Simulation summary

Calculations on Mg2 Rh3 Si1 (space group Cmmm) with DFT (r2SCAN) yield a ΔH<sub>f</sub> of -0.76 eV/atom.
Calculations on Ag2BeSnTe4 (space group I-42m) with HSE06+D3 yield a ΔH<sub>f</sub> of -0.17 eV/atom.
With DFT (r2SCAN), we obtain for B4 Ni1 Sc1 (space group Pbam) a ΔH<sub>f</sub> of -0.60 eV/atom.
Calculations on calcite-type ZnCO<sub>3</sub> with DFT (r2SCAN) yield a ΔH<sub>f</sub> of -1.57 eV/atom. As measured, ZnCO3 (R-3c) has a formation enthalpy of -194.2 kcal/mol (precipitated).
Calculations on O5 Sc2 Ti1 (space group Pnma) with DFT (r2SCAN) yield a ΔH<sub>f</sub> of -3.60 eV/atom.
Calculations on Ge3 Ta1 Ti4 (space group P-31m) with DFT (r2SCAN) yield a ΔH<sub>f</sub> of -0.68 eV/atom.
Calculations on Ge1 Mg15 S8 Se16 Zn8 (space group P1) with r2SCANh yield a ΔH<sub>f</sub> of -1.27 eV/atom.
Calculations on MoPdSi (space group Pnma) with DFT (r2SCAN) yield a ΔH<sub>f</sub> of -0.36 eV/atom.
With DFT (r2SCAN), we obtain for Fe1 Li2 Pd3 (space group P4/mmm) a ΔH<sub>f</sub> of -0.31 eV/atom.
Calculations on ScInTe3 (space group R-3m) with r2SCAN+rVV10 yield a ΔH<sub>f</sub> of -0.90 eV/atom.
Calculations on AlB2-type VB<sub>2</sub> with DFT (r2SCAN) yield a ΔH<sub>f</sub> of -0.77 eV/atom. In experiments on it, the formation enthalpy is -212.1 kJ/mol (298 K, solute-solvent drop calorimetry).
Calculations on Cu1 Ga3 Hf2 (space group Cm) with DFT (r2SCAN) yield a ΔH<sub>f</sub> of -0.49 eV/atom.
With DFT (r2SCAN), we obtain for Pr2 Si4 Tb3 (space group P2<sub>1</sub>/c) a ΔH<sub>f</sub> of -0.84 eV/atom.
Calculations on Ag1 Ba8 N8 O16 Ta7 (space group P4mm) with DFT (r2SCAN) yield a ΔH<sub>f</sub> of -2.33 eV/atom.
Calculations on Cu23 Ni1 O24 (space group P-1) with r2SCAN+U yield a ΔH<sub>f</sub> of -0.81 eV/atom.
Calculations on La4 N1 (space group Pm-3m) (NM calculation) with DFT (r2SCAN) yield a ΔH<sub>f</sub> of -0.54 eV/atom.
Calculations on Co2 Ir1 (space group Cmcm) with DFT (r2SCAN) yield a ΔH<sub>f</sub> of 0.03 eV/atom.
With hybrid DFT (HSE06), we obtain for Bi8In3GaNb4O28 (space group P2/m) a ΔH<sub>f</sub> of -1.75 eV/atom.
Calculations on Ba3Au8 (space group Immm) with DFT (r2SCAN) yield a ΔH<sub>f</sub> of -0.67 eV/atom.
Calculations on NbIrSi (space group P-62m) (no spin) with DFT (r2SCAN) yield a ΔH<sub>f</sub> of -0.82 eV/atom.
Calculations on B3 Bi1 Cd4 O10 (space group Cm) with r2SCAN+rVV10 yield a ΔH<sub>f</sub> of -1.91 eV/atom.
Calculations on Ag4 Bi2 O5 (space group Pnna) with DFT (r2SCAN) yield a ΔH<sub>f</sub> of -0.67 eV/atom.
Calculations on In1 O4 V1 (space group P-1) with hybrid DFT (HSE06) yield a ΔH<sub>f</sub> of -2.04 eV/atom.
Calculations on PmAgSb2 (space group P4/nmm) with r2SCAN+rVV10 yield a ΔH<sub>f</sub> of -0.79 eV/atom.
With optB86b-vdW, we obtain for Ga8 P8 Se31 Te1 (space group P1) a ΔH<sub>f</sub> of -0.22 eV/atom.
Calculations on Al8 B1 In3 P12 (space group P1) with DFT (r2SCAN) yield a ΔH<sub>f</sub> of -0.56 eV/atom.
Calculations on NbMo (space group Fd-3m) with DFT (r2SCAN) yield a ΔH<sub>f</sub> of -0.09 eV/atom.
Calculations on Ca2AlTaO6 (space group P21/c) with hybrid DFT (HSE06) yield a ΔH<sub>f</sub> of -3.17 eV/atom.
With DFT (r2SCAN), we obtain for Hf<sub>2</sub>InC MAX phase a ΔH<sub>f</sub> of -0.82 eV/atom.
Calculations on Ba3 Fe1 O9 Ta2 (space group P-3m1) with DFT (r2SCAN) yield a ΔH<sub>f</sub> of -3.07 eV/atom.
Calculations on Fe3Ir2 (space group I4/mmm) with DFT (r2SCAN) yield a ΔH<sub>f</sub> of -0.16 eV/atom.
Calculations on Ba1 N2 O2 Si2 (space group Pbcn) with r2SCAN+rVV10 yield a ΔH<sub>f</sub> of -2.35 eV/atom.